| Crystal | Symmetry | System | Theory | Remark | Heat of formation [eV atom⁻¹] | experimental value |
|---|---|---|---|---|---|---|
| LiMgPdHg | F-43m | - | DFT-PBEsol | doubtful: it includes the strain energy of another functional's geometry | -0.47 | - |
| Be2Ge2AsP3 | Pm | - | DFT-PBE | - | -0.20 | - |
| Al3GaP3As | Amm2 | - | DFT-r2SCAN | doubtful: it includes the strain energy of another functional's geometry | -0.66 | - |
| HfOs | Pm-3m | - | DFT-PBE | doubtful: it includes the strain energy of another functional's geometry | -0.63 | formation enthalpy = -93.4 kJ/mol |
| Pb2Ti2O5S | Amm2 | - | DFT-PBE | - | -2.07 | - |
| Ge2SnSiO8 | P1 | - | r²SCAN+D3(BJ) | doubtful: it includes the strain energy of another functional's geometry | -2.01 | - |
| HfZrTiSe6 | P3m1 | - | rev-vdW-DF2 | doubtful: it includes the strain energy of another functional's geometry | -1.27 | - |
| As2S3 | P-1 | sheet, 1 layer | PBE+D2 | doubtful: it includes the strain energy of another functional's geometry | -0.07 | - |
| InAlPAs | Pmm2 | - | DFT-PBE | - | -0.38 | - |
| half-Heusler TiCoSb | - | - | DFT-PBE | - | -0.66 | - |
| Cs3Bi2Br9 | P-3m1 | - | r²SCAN+D3(BJ)-ATM | - | -1.61 | - |
| Si8GeCSn6 | Cm | - | RPBE | doubtful: it includes the strain energy of another functional's geometry | 0.31 | - |
| Ge2N2O | Cmc2_1 | - | PBE+D3 | doubtful: it includes the strain energy of another functional's geometry | -0.53 | - |
| YLuSc2O6 | R3 | - | DFT-PBEsol | - | -3.61 | - |
| TiSn3S8 | R-3m | - | rev-vdW-DF2 | doubtful: it includes the strain energy of another functional's geometry | -0.69 | - |
| Ge3Sn | P-3m1 | - | MACE-MPA-0 (machine-learned potential) | - | 0.04 | - |
| SrH4O3 | Pmc21 | - | PBE+D3(BJ) | - | -1.62 | formation enthalpy = -302.3 kcal/mol (298 K) |
| Ta2TiC3 | P-3m1 | - | PET-OMat-S (machine-learned potential) | - | -0.76 | - |
| karrooite (MgTi2O5) | Cmcm | - | DFT-PBE | doubtful: it includes the strain energy of another functional's geometry | -2.96 | formation enthalpy = -2509 kJ/mol (298 K, NIST-JANAF thermochemical tables) |
| Mg5Zn2Se7 | Immm | - | PET-OMat-S (machine-learned potential) | - | -0.99 | - |
| Cs5AgSe3 | P-62m | - | DFT-r2SCAN | doubtful: it includes the strain energy of another functional's geometry | -1.04 | - |
| 3R-TaS2 | R3m | sheet, 1 layer | DFT-r2SCAN | doubtful: it includes the strain energy of another functional's geometry | -1.21 | - |
| Cd2GeSiO6 | R3 | - | PBE+D3(BJ) | doubtful: it includes the strain energy of another functional's geometry | -1.77 | - |
| Sc2InN3 | P-3m1 | - | MACE-MPA-0 (machine-learned potential) | - | -1.19 | - |
| Mo2WO9 | Cmmm | - | DFT-r2SCAN | - | -2.06 | - |
| InGaPAs | R3m | - | PBE+D3 | doubtful: it includes the strain energy of another functional's geometry | -0.31 | - |
| SiGe5N8 | Cc | - | MACE-MPA-0 (machine-learned potential) | - | -0.29 | - |
| In8Se4TeS3 | - | nanosheet | PET-OMat-S (machine-learned potential) | - | -0.50 | - |
| InGa3P2Sb2 | Fmm2 | - | vdW-DF2 | doubtful: it includes the strain energy of another functional's geometry | -0.09 | - |
| Y2Zn17 | R-3m | - | PET-OMat-S (machine-learned potential) | - | -0.24 | formation enthalpy = -533 kJ/mol (298 K, Zn vapour pressure) |
| LaOI | P4/nmm | nanosheet, number of layers: 1 | SevenNet-l3i5+D3(BJ) (machine-learned potential) | - | -2.96 | - |
| Ni3Ga4 | C2/m | - | vdW-DF-C09 | - | -0.26 | - |